K₃S₂O (P3, No. 143)
functional: SevenNet-l3i5 (machine-learned potential)
remark: doubtful: the cell and its end members may not have kept one structure
E_mix (ref. KS and KO, both P6̄2m): -37.51 meV atom⁻¹

ordered Ga₀.₆Al₀.₄As₀.₆Sb₀.₄ (R3m, No. 160)
functional: GGA-PBEsol
remark: without LO-TO splitting
highest phonon wavenumber at q = 0 (without LO–TO splitting): 363 1/cm

In₂AlP₂Sb (Imm2, No. 44)
functional: GGA-PBE
mean atomic volume: 27 Å^3/atom

spinel MgGa₂O₄
functional: GGA-PBEsol
orientationally averaged electronic relative permittivity ε_r,∞: 3.678
zero-frequency electronic refractive index (directional average): 1.918
refractive index difference n_e − n_o: 0.000
expt.: refractive index = 1.869 (spinel, single crystal, at 800 nm, ellipsometry)

HfTa₂C₃ (Immm, No. 71), (001) surface plane, 4.8 Å thick
functional: GGA-PBE
electronic density of states near the Fermi level (within about 0.2 eV): 0.670 states/eV per atom

PtPdSi (I4̄m2, No. 119)
functional: LDA
remark: doubtful: it includes the strain energy of another functional's geometry
ΔE_f: -0.7 eV/atom

CrFeTe₂ (P3̄m1, No. 164), (101̄0) surface plane, 13.9 Å thick
functional: GGA-PBE
theoretical VBM–CBM gap: 0.0 eV

NaCaHSiO₄ (P2₁, No. 4)
functional: GGA-PBEsol
lattice parameter a: 5.394 Å
b-axis lattice constant: 7.029 Å
c: 5.463 Å
expt.: a = 5.708, b = 7.05, c = 5.469 Å (powder, diffraction, on the paper's own axes)

ordered Al₀.₅In₀.₅P₀.₅As₀.₅ (I2₁2₁2₁, No. 24)
functional: SevenNet-l3i5 (machine-learned potential)
mean atomic volume: 25 Å^3/atom

FeBr3 (R-3), neutral Fe vacancy, under -2.4% of biaxial strain in the (0001) plane, 32-atom cell
functional: rVV10
theoretical gap between the highest occupied and lowest unoccupied levels: 0.000 eV

ordered Ga₀.₅Al₀.₅N (P3m1, No. 156), (112̄0) surface plane, 9.5 Å thick
functional: GGA-PBE
average nearest-neighbor distance: 1.875 Å
slab thickness d between the centres of the outermost atoms: 8.056 Å
minimum distance between any two atoms: 1.802 Å

Ti₂WSi₃Ge₃ (C2, No. 5)
functional: r²SCAN
mean atomic volume: 15 Å^3/atom

ordered Sn₀.₅Ge₀.₅S₀.₇₅Te₀.₂₅ (Pm, No. 6), nanosheet, 1-layer-thick film
functional: LDA
remark: doubtful
E_vac − E_CBM: 4.5 eV

A15 Mo₃Si (Pm3̄n, No. 223), As at the Si position, 1 in every 8 substituted
functional: GGA-PBE
substitution energy E_sub: 1.2 eV

Nb₃WSi₈ (Immm, No. 71)
functional: GGA-PBE
lattice parameter a: 4.623 Å
b-axis lattice constant: 8.146 Å
c: 9.250 Å
ρ: 6.553 g/cm^3
average nearest-neighbor distance: 2.667 Å
minimum distance between any two atoms: 2.654 Å

TiMoS₂Te₂ (P6̄m2, No. 187), As at the Te position, 1 in every 8 substituted
functional: PBE+D3(BJ)
electronic density of states near the Fermi level (within about 0.4 eV): 0.643 states/eV per atom
spin polarisation near the Fermi level: 9.74 %
net spin magnetization integrated over the cell: 0.866 Bohr magnetons
highest spin moment of any atom: 0.181 Bohr magnetons